First-principles data

Task: estimate the GGA-PBEsol result for In5Te6 in C2/m (-4.5% biaxial strain in the (010) plane).
Answer: atomic volume 28.4 Å^3/atom

Q: What does GGA-PBEsol give for CsAgBr2Cl in I4/mmm?
A: The atomic volume is 29.7 Å^3/atom.

Task: estimate the MACE-MPA-0 (machine-learned potential) result for Nb8Fe in Fmmm (at 2 GPa).
Answer: atomic volume 17.3 Å^3/atom

Q: What does GGA-PBEsol give for rock-salt titanium(II) oxide?
A: The atomic volume is 9.5 Å^3/atom.
When it is measured, the volume is 9.11 Å³/atom (diffraction).

Task: estimate the GGA-PBEsol result for Ba3SrFe2Se9 in P3m1 (at 1.5 GPa) (remark: not the ground state).
Answer: atomic volume 26.8 Å^3/atom

Task: estimate the HISS+SOC result for orthorhombic tungsten monoboride (-1.6% uniaxial strain along [010]).
Answer: atomic volume 10.1 Å^3/atom
Experiment gives unstrained WB (I41/amd) a volume of 10.27 Å³/atom (diffraction).

Task: estimate the r²SCAN+D3(BJ) result for C4H8N10O8 in P-1 (+1.5% biaxial strain in the (001) plane).
Answer: atomic volume 9.6 Å^3/atom
When unstrained C4H8N10O8 (P-1) is measured, the volume is 9.79 Å³/atom (296 K, diffraction).

Task: estimate the HSE result for Ni2AgCu5 in Pmm2 (-1% uniaxial strain along [100]).
Answer: atomic volume 12.2 Å^3/atom

Task: estimate the r²SCAN+D3(BJ) result for C10H10Cl2HgN6O2 in P-1 (at 0.5 GPa).
Answer: atomic volume 10.5 Å^3/atom
In the lab, C10H10Cl2HgN6O2 (P-1) at ambient pressure shows a volume of 11.54 Å³/atom (298 K, diffraction).

Q: What does r²SCAN give for TiFeRhGe in F-43m?
A: The atomic volume is 13.3 Å^3/atom.

Q: What does r²SCAN+rVV10 give for tin dibromide in Pnma?
A: The atomic volume is 31.2 Å^3/atom.

Task: estimate the DFT-LDA result for CdI2-type magnesium diiodide.
Answer: atomic volume 32.1 Å^3/atom
Experiment gives it a volume of 34.18 Å³/atom (150 K, diffraction).

Task: estimate the GGA-PBEsol result for Ca3Mn2FeO9 in P3m1.
Answer: atomic volume 10.4 Å^3/atom

Q: What does GGA-PBEsol give for Pd3Co in P6_3/mmc?
A: The atomic volume is 13.8 Å^3/atom.

Q: What does SOGGA give for B1 yttrium monoselenide (+0.8% uniaxial strain along [001])?
A: The atomic volume is 22.9 Å^3/atom.
Experimentally, unstrained YSe (Fm-3m) has a volume of 23.76 Å³/atom (diffraction).

Task: estimate the GGA-PBEsol result for In2AlPAs2 in P3m1 (at 1.5 GPa).
Answer: atomic volume 24.9 Å^3/atom

Task: estimate the DFT-LDA result for elemental silicon in C2/m.
Answer: atomic volume 20.3 Å^3/atom
In the lab, Si (Fd-3m) shows a volume of 20.02 Å³/atom (298 K, diffraction).

Q: What does HSEsol give for MnCrB4 in P6/mmm (remark: doubtful)?
A: The atomic volume is 7.8 Å^3/atom.

Task: estimate the GGA-PBEsol result for cobalt phosphoselenide in P2_1/c (+2.4% biaxial strain in the (100) plane).
Answer: atomic volume 15.0 Å^3/atom

Task: estimate the MS-PBEl result for Mg5Zr3 in I4/mmm (-3% biaxial strain in the (001) plane).
Answer: atomic volume 21.9 Å^3/atom

Q: What does r²SCAN give for TiSiC2 in P63mc?
A: The atomic volume is 11.7 Å^3/atom.

Q: What does GGA-PBEsol give for LaCoAs in I4_1md?
A: The atomic volume is 19.6 Å^3/atom.

Q: What does GGA-PBEsol give for Zr3W3C5 in Cm?
A: The atomic volume is 12.2 Å^3/atom.

Q: What does rev-vdW-DF2 give for SnTe2 in P63mc?
A: The atomic volume is 31.4 Å^3/atom.

Q: What does r²SCAN give for MoB in I41/amd (-3% uniaxial strain along [001])?
A: The atomic volume is 10.1 Å^3/atom.
Experimentally, unstrained MoB (I41/amd) has a volume of 10.23 Å³/atom (diffraction).

Q: What does r²SCAN give for MgZn6S6Se in R3m (at 1 GPa)?
A: The atomic volume is 20.1 Å^3/atom.

Task: estimate the r²SCAN result for MgHg3S4 in R3m (-1% uniaxial strain along [1-100]).
Answer: atomic volume 25.2 Å^3/atom

Q: What does GGA-PBEsol give for Tl4F3Br in Pmmm?
A: The atomic volume is 25.1 Å^3/atom.

Q: What does r²SCAN give for Ba2CoPtN in P4/mmm?
A: The atomic volume is 23.0 Å^3/atom.

Q: What does SevenNet-0 (machine-learned potential) give for Fe2PtGa3 in P4/mmm?
A: The atomic volume is 13.4 Å^3/atom.

Task: estimate the HSE03 result for Nb3GaC2 in P6_3/mmc.
Answer: atomic volume 13.2 Å^3/atom

Task: estimate the PET-OMat-S (machine-learned potential) result for Co4Pd in I4/mmm (+0.75% biaxial strain in the (100) plane).
Answer: atomic volume 12.0 Å^3/atom